Task: estimate the DFT (r2SCAN) result for SrIr2 (space group Fd-3m, #227).
Answer: lattice constant a 7.697 Å, density 13.75 g/cm³ and mean distance to the nearest neighbour 2.878 Å
In the lab, it shows a = 7.7 Å (C15).

Task: estimate the DFT-PBEsol result for InTe (indium monotelluride) (space group Fm-3m, #225) ((111) plane strained biaxially by -1%).
Answer: lattice constant a 6.141 Å, density 6.955 g/cm³, mean distance to the nearest neighbour 3.071 Å, shortest distance from In to its first shell of neighbours 3.071 Å, longest distance from In to its first shell of neighbours 3.071 Å and strain normal to the (111) plane 1.128 %
In the lab, unstrained InTe (Fm-3m) shows a = 6.16 Å (diffraction). In the lab, unstrained InTe (I4/mcm) shows a density of 6.29 g/cm³ (298 K).

Task: estimate the DFT-PBEsol result for BN (space group F-43m) (at 2 GPa).
Answer: lattice constant a 3.601 Å, density 3.530 g/cm³, mean distance to the nearest neighbour 1.559 Å, shortest distance from N to its first shell of neighbours 1.559 Å, longest distance from N to its first shell of neighbours 1.559 Å and change in volume -0.511 %
Experiment gives BN (cubic (β), F-43m) at ambient pressure a density of 3480 kg/m³. Experiment gives BN (zincblende, F-43m) at ambient pressure a = 3.615 Å (298 K).

Task: estimate the DFT-PBEsol result for cubic Laves phase LaPt2.
Answer: lattice constant a 7.745 Å, density 15.13 g/cm³ and mean distance to the nearest neighbour 2.896 Å
As measured, it has a = 7.755 Å (diffraction).

Q: What does DFT-PBEsol give for GaSb (gallium antimonide)?
A: The lattice constant a is 6.107 Å, the density is 5.583 g/cm³, the mean distance to the nearest neighbour is 2.645 Å, the shortest distance from Ga to its first shell of neighbours is 2.645 Å and the longest distance from Ga to its first shell of neighbours is 2.645 Å.
Experimentally, GaSb (F-43m) has a = 6.096 Å (zincblende, 298 K) and a density of 5.6137 g/cm³ (single crystal, 298 K).

Q: What does DFT-PBEsol give for TiSi2C3 (space group I-4m2, #119) ((001) plane strained biaxially by +3%)?
A: The lattice constant a is 3.238 Å, the lattice constant c is 13.22 Å, the density is 3.357 g/cm³, the mean distance to the nearest neighbour is 1.936 Å, the shortest distance from Si to its first shell of neighbours is 1.913 Å and the longest distance from Si to its first shell of neighbours is 1.939 Å.

Task: estimate the DFT-PBEsol result for InB3N4 (space group P-43m, #215).
Answer: lattice constant a 3.994 Å, density 5.297 g/cm³, mean distance to the nearest neighbour 1.703 Å, shortest distance from In to its first shell of neighbours 1.962 Å and longest distance from In to its first shell of neighbours 1.962 Å

Task: estimate the PBE+D3(BJ) result for GeSiC2 (space group P-6m2, #187) (-3% strain applied along the [1-100] axis).
Answer: lattice constant a 3.100 Å, density 3.661 g/cm³, mean distance to the nearest neighbour 1.799 Å, shortest distance from Ge to its first shell of neighbours 1.801 Å, longest distance from Ge to its first shell of neighbours 1.814 Å and mean transverse strain 0.514 %

Q: What does DFT-PBEsol give for cubic VFeSb?
A: The lattice constant a is 5.722 Å, the density is 8.102 g/cm³ and the mean distance to the nearest neighbour is 2.478 Å.
In experiments on it, a = 5.826 Å (polycrystal, 300 K, powder XRD).

Q: What does DFT-PBEsol give for ZnSe (zinc selenide)?
A: The lattice constant a is 5.630 Å, the density is 5.373 g/cm³, the mean distance to the nearest neighbour is 2.438 Å, the shortest distance from Zn to its first shell of neighbours is 2.438 Å and the longest distance from Zn to its first shell of neighbours is 2.438 Å.
In the lab, ZnSe (F-43m) shows a = 5.669 Å (cubic) and a density of 5.26 g/cm³ (cubic).

Q: What does DFT-PBEsol give for L12 AuCu3 (space group Pm-3m, #221)?
A: The lattice constant a is 3.715 Å, the density is 12.55 g/cm³ and the mean distance to the nearest neighbour is 2.627 Å.
Experimentally, it has a = 3.748 Å (L1_2, 298 K).

Q: What does DFT-PBEsol give for Zn2STe (space group P3m1, #156)?
A: The lattice constant a is 4.038 Å, the lattice constant c is 6.646 Å, the density is 5.138 g/cm³, the mean distance to the nearest neighbour is 2.402 Å, the shortest distance from S to its first shell of neighbours is 2.314 Å and the longest distance from S to its first shell of neighbours is 2.420 Å.

Q: What does DFT-PBEsol give for wurtzite ZnS (space group P63mc) (at 8 GPa)?
A: The lattice constant a is 3.672 Å, the lattice constant c is 6.050 Å, the density is 4.580 g/cm³, the mean distance to the nearest neighbour is 2.255 Å, the shortest distance from S to its first shell of neighbours is 2.255 Å and the longest distance from S to its first shell of neighbours is 2.256 Å.
When ZnS (wurtzite 2H, P63mc) at ambient pressure is measured, the density is 4.09 g/cm³ (X-ray density). When ZnS (wurtzite, P63mc) at ambient pressure is measured, a = 3.85, c = 6.29 Å.

Q: What does DFT-PBEsol give for Li2CN2 (lithium cyanamide) (space group I4/mmm, #139)?
A: The lattice constant a is 3.656 Å, the lattice constant c is 8.704 Å, the density is 1.539 g/cm³ and the mean distance to the nearest neighbour is 1.563 Å.
Experiment gives it a = 3.69, c = 8.67 Å (tetragonal) and a density of 1.51 g/cm³ (tetragonal).

Q: What does DFT-PBEsol give for B2AsSb (space group P-4m2) (at 8 GPa)?
A: The lattice constant a is 3.465 Å, the lattice constant c is 4.927 Å, the density is 6.127 g/cm³, the mean distance to the nearest neighbour is 2.098 Å, the shortest distance from Sb to its first shell of neighbours is 2.188 Å and the longest distance from Sb to its first shell of neighbours is 2.188 Å.

Q: What does PBE+D3(BJ) give for 2H-tin disulfide ((0001) plane strained biaxially by +0.5%)?
A: The lattice constant a is 3.691 Å, the lattice constant c is 5.765 Å, the density is 4.463 g/cm³, the mean distance to the nearest neighbour is 2.591 Å, the shortest distance from S to its first shell of neighbours is 2.591 Å and the longest distance from S to its first shell of neighbours is 2.591 Å.
As measured, unstrained SnS2 (CdI2 type, P-3m1) has a = 3.639, c = 5.884 Å. As measured, unstrained SnS2 (P-3m1) has a density of 4.6 g/cm³ (specific gravity relative to water).